Compound & Symmetry & System & Theory & Remark & Result & experimental value \\
\hline
orthorhombic Ta₃Re & Immm & - & PBEsol & - & bulk modulus K 250 GPa & - \\
rhombohedral Ba₃Y₂O₆ & R-3c & - & HSE06 & - & calculated smallest direct gap 5.00 eV & - \\
monoclinic CuMg₄O₅ & C2/m & - & r2SCAN+U & - & calculated bandgap energy 1.60 eV & - \\
trigonal Zr₈Ti₄In₄C₆Bi₃As & P-3m1 & - & PBEsol & - & density 7.59 g/cm^3; energy above the convex hull of competing phases 81 meV atom⁻¹; N(EF) 0.38 per eV per atom & - \\
monoclinic KHf₂TiN₄ & Pm & - & PBEsol & - & bulk modulus K 163 GPa & - \\
RaWS4 & I41/acd & - & DD-RSH-CAM with spin-orbit coupling & - & calculated DD-RSH-CAM direct–fundamental gap difference Eg,dir − Eg 0.02 eV & - \\
hexagonal IrSb & P6₃/mmc & - & r2SCAN & - & atomic volume 19.5 Å³ per atom & - \\
(11-1)-oriented monoclinic Ti₃Al₇ surface & C2/m & - & r2SCAN & - & E_vac − EF 4.47 eV & - \\
trigonal Pd₉B₂ & P-31m & - & r2SCAN & - & density 10.78 g/cm^3; energy above the convex hull of competing phases 53 meV atom⁻¹; cohesive energy per atom 4.66 eV atom⁻¹; N(EF) 0.40 per eV per atom & - \\
(331)-oriented cubic AgI surface & Fm-3m & same orientation, cut at a different position & r2SCAN+rVV10 & - & specific surface energy 0.36 J m-2 & - \\
hexagonal NiSn & P6₃/mmc & - & r2SCAN & - & spin polarization of the current (negative for minority spin) 0.00 %; lowest Drude plasma frequency in any crystal direction 5.12 eV; largest principal value of the plasma frequency tensor 7.77 eV; resistivity–mean free path product 8.7 10⁻¹⁶ Ω m²; product of bulk resistivity and mean free path along the most favourable axis 7.1 10⁻¹⁶ Ω m²; ρλ along the worst axis 15.6 10⁻¹⁶ Ω m² & - \\
tetragonal Mn₂GeS₄ & I-4 & - & r2SCAN & - & density 3.37 g/cm^3; energy above the convex hull of competing phases 18 meV atom⁻¹; cohesive energy per atom 3.96 eV atom⁻¹ & Mn2GeS4 (olivine, Pnma): density = 3.59 g/cm³ (X-ray density) \\
tetragonal CuAl₃As₂Se₂ & P-4m2 & - & DD-r2SCANH with spin-orbit coupling & - & minimum direct energy gap less the fundamental gap with the dielectric-dependent hybrid DD-r²SCANH 0.00 eV & - \\
orthorhombic ordered KTa₀.₅Nb₀.₅O₃ & Amm2 & - & r2SCAN & - & density 5.79 g/cm^3; energy above the convex hull of competing phases 2 meV atom⁻¹; cohesive energy per atom 6.16 eV atom⁻¹ & - \\
Zr12Co15Al32 & R-3m & - & r2SCAN & - & G 101 GPa; Young's modulus E 244 GPa & - \\
monoclinic ordered Rb₀.₅KNa₀.₅Mg₃SnO₆ & C2/m & - & r2SCAN & - & calculated smallest direct gap 4.03 eV & - \\
(11-1)-oriented monoclinic InSbO₄ surface & P2₁/c & - & r2SCAN & - & specific surface energy 1.17 J m-2 & - \\
triclinic ordered Mg₀.₂₅Cd₀.₂₅Zn₀.₅BeTe₂ & P1 & - & r2SCAN & - & net spin moment 0.00 μ_B/atom & - \\
orthorhombic AlSi₄C₄N & Pmn2₁ & - & G0W0 from r2SCAN & - & calculated direct QP gap (G₀W₀+SOC) 2.71 eV; calculated G0W0+SOC direct–fundamental gap difference 0.04 eV & - \\
MoFeAs2 & P21/m & - & r2SCAN & - & heat of formation -0.20 eV atom⁻¹ & - \\
orthorhombic Mo₁₁TcGe₁₂Si₁₂ & Amm2 & Hᵢ & r2SCAN & - & interstitial hydrogen binding energy -1.31 eV; relaxation volume of one H interstitial 4.0 Å3; change in total magnetization of the cell upon insertion of one H atom 0.00 μB & - \\
perovskite LaRhO₃ & - & - & r2SCAN & - & r2SCAN-calculated ε_inf 9.73 & - \\
(001)-oriented monoclinic Mg(BF₄)₂ surface & C2/m & - & r2SCAN+rVV10 & - & specific surface energy 0.18 J m-2 & - \\
orthorhombic UW₂₃N₄₈ & C222 & - & r2SCANh & - & calculated bandgap energy 1.70 eV & - \\
monoclinic LiMn₂FeO₆ & C2/m & - & r2SCAN+U & the magnetic order is undecided & energy gain of the FM state over the most stable alternative spin configuration -42 meV per magnetic atom & - \\
orthorhombic La₄O₄Se₃ & Amm2 & - & QSGW & - & calculated bandgap energy 3.22 eV & band gap = 1.89 eV (diffuse reflectance) \\
(201)-oriented cubic RhAsSe surface & P2₁3 & - & r2SCAN & - & specific surface energy 1.39 J m-2 & - \\
(112)-oriented orthorhombic CaAlBO₄ surface & Pnma & - & r2SCAN & may be polar & specific surface energy 1.44 J m-2 & - \\
orthorhombic FrPrF₄ & Pnma & - & r2SCAN+rVV10 & 4f levels left out & calculated bandgap energy 6.96 eV & - \\
monoclinic La₉O₉(O₃)(O₂)₄ & Cm & - & r2SCAN & - & heat of formation -2.87 eV atom⁻¹ & - \\
orthorhombic Ti₄SiC₂ & Cmcm & - & r2SCAN & - & G 123 GPa; Young's modulus E 304 GPa & - \\
KHf4Ta5C8Sb2 & R-3m & - & r2SCAN & - & atomic volume 14.2 Å³ per atom & - \\